Calculated properties

At the DFT-LDA level, Ti₃AgS₃ (P6₃/mmc) shows a formation energy of -0.96 eV/atom. Experiment gives Cu3Sn (ε) a formation enthalpy of -30 kJ/mol. At the vdW-DF-cx level, Cu₃Sn (P6₃/mmc) (remark: doubtful: it includes the strain energy of another functional's geometry) shows a formation energy of -0.03 eV/atom. At the GGA-PBEsol level, WCu (P4/nmm) shows a formation energy of 0.35 eV/atom. At the DFT-LDA level, ZrTiSi₂ (P2₁/m) shows a formation energy of -0.90 eV/atom. According to PBE+D3(BJ), a nanosheet of WReSe₄ (Cm) (1-layer) has a formation energy of -0.23 eV/atom. At the GGA-PBEsol level, ScBi₃O₄Se₂ (Amm2) shows a formation energy of -1.48 eV/atom. Measurements on HfO2 (P21/c) find a formation enthalpy of -1145 kJ/mol (298 K, Barin thermochemical tables). At the DFT-LDA level, monoclinic HfO2 (P21/c) shows a formation energy of -4.03 eV/atom. At the r2SCAN+D3(BJ) level, a nanosheet of Sn₂Pt₂S₇Se (Cm) (1-layer) shows a formation energy of -0.48 eV/atom. At the GGA-PBE level, a nanosheet of CdCl₂ (R-3m) (1-layer) (remark: doubtful: it includes the strain energy of another functional's geometry) shows a formation energy of -1.14 eV/atom. According to RPBE, LaNiBN (P4/nmm) (remark: doubtful: it includes the strain energy of another functional's geometry) has a formation energy of -0.87 eV/atom. According to GGA-PBE, Y2ScGaAlN5 (Cm) (remark: doubtful: it includes the strain energy of another functional's geometry) has a formation energy of -1.34 eV/atom. At the PET-OMAD-S (machine-learned potential) level, SiGe (Pmma) shows a formation energy of 0.01 eV/atom. At the SevenNet-0 (machine-learned potential) level, ScCo₂Si₂ (I4/mmm) shows a formation energy of -0.83 eV/atom. At the rev-vdW-DF2 level, a nanosheet of Pd₂TeSe₃ (P2₁) (1-layer) shows a formation energy of -0.07 eV/atom. At the r²SCAN level, HfZrN (Pmn2₁) (remark: doubtful: it includes the strain energy of another functional's geometry) shows a formation energy of -1.37 eV/atom. According to r²SCAN, a sheet of Cr2IBr5 (remark: doubtful: it includes the strain energy of another functional's geometry) has a formation energy of -1.13 eV/atom. In the lab, V2O5 (Pmmn) shows a formation enthalpy of -1558 kJ/mol (orthorhombic, 298 K). At the GGA-PBE level, alpha-V2O5 (Pmmn) (remark: doubtful: it includes the strain energy of another functional's geometry) shows a formation energy of -2.24 eV/atom. According to PBE+D3(BJ), a nanosheet of PdTiMoS₆ (Cm) (1-layer) has a formation energy of -0.70 eV/atom. At the PET-OMat-S (machine-learned potential) level, Co₄C (Pm-3m) shows a formation energy of 0.19 eV/atom. According to MACE-MPA-0+D3(BJ) (machine-learned potential), a nanosheet of ZrTe₅ (Cmcm) (1-layer) has a formation energy of -0.36 eV/atom. According to DFT-LDA, Ru₂P (Fm-3m) (remark: doubtful: it includes the strain energy of another functional's geometry) has a formation energy of -0.32 eV/atom. According to PET-OMat-S (machine-learned potential), In₅AlGa₂Te₈ (C2) has a formation energy of -0.26 eV/atom. According to PET-OMat-S (machine-learned potential), TaW (Cmmm) has a formation energy of -0.06 eV/atom. Experiment gives Pt2Al3 (P-3m1) a formation enthalpy of -475 kJ/mol (quoted from the de Boer and Pretorius compilations). According to vdW-DF-cx, Pt2Al3 (P-3m1) (remark: doubtful: it includes the strain energy of another functional's geometry) has a formation energy of -0.98 eV/atom.